{"compound": "Li2CuBi", "space_group": "F-43m", "method": "r2SCAN", "V/N [Å³ per atom]": 17}
{"compound": "monoclinic HfO9Ta2Zr", "space_group": "C2/m, No. 12", "method": "HSE06", "BTE-calculated a-axis lattice thermal conductivity κ_L at room temperature at the HSE06 level [W/(m·K)]": 3.53, "bb component of the lattice thermal conductivity tensor at room temperature (BTE with HSE06 force constants) [W/(m·K)]": 6.61, "phonon thermal conductivity along c at room temperature from Boltzmann transport calculations with the HSE06 hybrid functional [W/(m·K)]": 2.57, "thermal-conductivity-weighted median phonon mean free path at room temperature from HSE06 BTE calculations [nm]": 13.4, "average isotopically pure lattice thermal conductivity at room temperature (BTE, HSE06) [W/(m·K)]": 4.26, "four-phonon scattering fraction for heat-carrying phonons at room temperature (BTE, HSE06) [%]": 11.5}
{"compound": "orthorhombic BeMn3Re2", "space_group": "Cmcm, No. 63", "method": "r2SCAN", "magnetization M [μB per atom]": 0.0}
{"compound": "Mn2AlB2 MAB phase", "space_group": "Cmmm", "method": "PBEsol", "magnetization M [μB per atom]": 0.0}
{"compound": "monoclinic Ag2AuRhS4", "space_group": "P2/m, No. 10", "method": "HSE06", "magnetization M [μB per atom]": 0.0}
{"compound": "orthorhombic Be2MgS3", "space_group": "Cmc2_1, No. 36", "method": "HSEsol", "calculated smallest direct gap [eV]": 4.88, "D_calc [g/cm^3]": 2.33, "E_compound − E_competing phases [meV/atom]": 51}
{"compound": "ε-vanadyl phosphate", "space_group": "Cc, No. 9", "method": "r2SCAN", "V/N [Å³ per atom]": 12, "observed": "VO(PO4) (Pnma): volume = 11.87 Å³/atom (diffraction)"}
{"compound": "orthorhombic BeSi2Y", "space_group": "Cmcm, No. 63", "method": "r2SCAN+rVV10", "D_calc [g/cm^3]": 3.99, "E_compound − E_competing phases [meV/atom]": 118, "energy of cohesion [eV/atom]": 4.93, "density of states at the Fermi level [per eV per atom]": 0.32}
{"compound": "rhombohedral CoNi3P8(02-21) slab", "space_group": "R-3, No. 148", "system": "spin-unpolarized", "method": "r2SCAN", "surface formation energy [J m-2]": 1.3}
{"compound": "orthorhombic Rb2SiO3 (rubidium metasilicate)", "space_group": "Cmcm, No. 63", "method": "r2SCAN", "enthalpy of formation [eV/atom]": -2.5, "observed": "Rb2SiO3 (phase not stated): formation enthalpy = -352.8 kcal/mol (single crystal, 298 K)"}
{"compound": "half-Heusler CoSbZr(110) slab", "space_group": "F-43m, No. 216", "system": "spin-unpolarized", "method": "r2SCAN", "VBM depth below vacuum [eV]": 4.0}
{"compound": "cubic H6Ho2Tc", "space_group": "Fm-3m, No. 225", "method": "r2SCAN", "enthalpy of formation [eV/atom]": -0.6}